DFT results

In the lab, Ta3Au (Pm-3n) shows a volume of 17.78 Å³/atom (diffraction). With DFT-PBEsol, we obtain for A15 Ta3Au (Pm-3n) a volume of 17.3 Å³ per atom.
With TPSS, we obtain for Al2SbP (#122) (at a pressure of 2 GPa) a volume of 25.3 Å³ per atom.